Calculated properties

Crystal & Space group & observed & Theory & Mean atomic volume [Å^3/atom] \\
\hline
AlNbBr8 & Cmcm & - & r²SCAN+rVV10 & 31.6 \\
Zn24PaV15O64 & #8 & - & r²SCAN & 11.2 \\
Zr2Co3Ga & #194 & - & r²SCAN & 14.7 \\
Cu6Mn9O20 & #8 & - & r²SCAN+U & 10.5 \\
Y5SiTe5 & #12 & - & r²SCAN+rVV10 & 30.6 \\
Ag16Cu8RhO4(PO4)7 & P1 & - & r²SCAN & 12.8 \\
Mg6TiO8 & #225 & - & r²SCANh & 9.9 \\
Fe3Ga4 & #12 & volume 13.88 Å³/atom (diffraction) & r²SCAN & 13.7 \\